Calculated properties

* CsHgInBr₆ [P312, no. 149]: DFT-PBEsol volume 38.9 A^3/atom
* Ba₂Mg₃Al [R3̄m, no. 166]: OFR2 volume 30.4 A^3/atom [measured: Ba2Mg3Al (P63/mmc): volume 29.41 Å³/atom (293 K, diffraction)]
* LuCuS₂ [P4̄2₁m, no. 113]: hybrid DFT (HSE06) volume 19.7 A^3/atom [measured: LuCuS2 (Pnma): volume 20.06 Å³/atom (diffraction)]
* Li₄OBrI [I4mm, no. 107]: DFT (LDA) volume 15.7 A^3/atom
* silver tetracyanoborate [P4̄3m, no. 215], uniaxial [001] strain of -1%: SevenNet-l3i5 (machine-learned potential) volume 19.4 A^3/atom
* Pb₇SSe₅Te [R3m, no. 160]: DFT-PBEsol volume 28.6 A^3/atom
* CaSc2ZrO6 [R3]: DFT (r2SCAN) volume 12.5 A^3/atom
* Mg₆HfO₈ [Fm3̄m, no. 225]: DFT-PBEsol volume 10.5 A^3/atom